Simulation summary

formula	space group	system	method	remark	result	experiment
LiNb₆N₃S₆	P3̄1m, no. 162	-	r²SCAN, with faces that a learned potential relaxed and DFT didn't	-	5 nm particle formation energy from slabs optimized with a machine learning potential rather than DFT -1.164 eV per atom	-
Sr₄SiP₄	P4̄3n, no. 218	-	hybrid DFT (HSE06)	-	calculated direct band gap 2.00 eV; calculated E_g^SOC 1.98 eV	-
TaAu₂	I4/mmm, no. 139	-	revTPSS	-	volume 17.0 Å^3/atom	-
MgPd₂As	Pnma, no. 62	-	DFT (r2SCAN)	-	K_0 115 GPa	-
La3Ru4Ge4	I4/mmm	-	DFT (r2SCAN)	-	shear modulus 44 GPa; Young's modulus (Y) 114 GPa	-
beta-magnesium sulfate	-	ion: Ni2+, site: Mg	NEVPT2	-	Ni²⁺ ³A_2 → ³T_2 transition energy 0.75 eV; Ni²⁺ ³A_2 → ³T_1(F) transition energy 1.38 eV; Ni(II) ³T1(P) d–d band energy 3.07 eV	-
Ba₂TcO₅	Pnma, no. 62	-	DFT (r2SCAN)	-	volume 15.1 Å^3/atom	-
MnFeCo₂Si₆	Immm, no. 71	-	DFT (r2SCAN)	-	formation energy from the elements -0.30 eV per atom	-
wolframite-type nickel molybdate	-	-	DFT (r2SCAN)	-	maximum atomic magnetic moment μ_max 1.60 μ_B; magnetic polarization J 0.00 T; min(E_non-FM) − E_FM -22 meV per magnetic atom	NiMoO4 (C2/m): ordered moment 1.62 μB (for Ni, 1.5 K, neutron powder diffraction)
TlSnSbO₆	P312, no. 149	(0001)-oriented surface	DFT (r2SCAN)	-	specific surface energy 0.89 J/m²	-
double perovskite La₂MgSnO₆	-	-	r²SCAN+rVV10	-	K_0 152 GPa	-
ScHfTi₂N₄	C2/m, no. 12	-	DFT (r2SCAN)	-	formation energy from the elements -2.00 eV per atom	-
BaCuGe	Pnma, no. 62	-	DFT (r2SCAN)	-	shear modulus 16 GPa; Young's modulus (Y) 42 GPa	-
KBa₅(BO₃)₃Te	I4/mcm, no. 140	-	hybrid DFT (HSE06)	-	calculated direct band gap 2.26 eV; calculated E_g^SOC 2.24 eV; crystallographic density D_x 4.83 g cm⁻³; E_compound − E_competing phases 15 meV/atom	-
Mg₃₂TeSe₂₅S₆	R3m, no. 160	-	DFT (r2SCAN)	-	net magnetization 0.00 Bohr magnetons per atom	-
ZnBe3Se4	P-43m	-	DFT (r2SCAN)	no self-trapped carrier was found	hole self-trapping energy 0.00 eV	-
Sr₁₂BiTa₇O₃₂	P1, no. 1	-	hybrid DFT (HSE06)	-	volume 15.6 Å^3/atom	-
NiWN₂	P6₃/mmc, no. 194	-	DFT (r2SCAN)	-	formation energy from the elements -0.32 eV per atom	-
InSnAsO₆	P3̄1c, no. 163	-	r²SCAN+rVV10	-	K_0 185 GPa	-
wurtzite AlSb	P63mc	interstitial H	the study of a defect (r²SCAN+rVV10, against HSE06's band edges)	-	defect formation enthalpy at mid-gap E_F under the growth conditions most favourable to the defect 1.60 eV	-
Ac₂GaAlO₆	P4/mmm, no. 123	(001)-oriented surface	DFT (r2SCAN)	-	specific surface energy 1.73 J/m²	-
rubidium perrhenate	Pnma, no. 62	(111)-oriented surface	r²SCAN+rVV10	-	specific surface energy 0.27 J/m²	-
Hf15Ge16	Cm	-	DFT (PBEsol)	-	calculated VBM–CBM gap 0.00 eV	-
Sc8InSe6S6	P-3m1	-	DFT (r2SCAN)	-	shear modulus 20 GPa; Young's modulus (Y) 48 GPa	-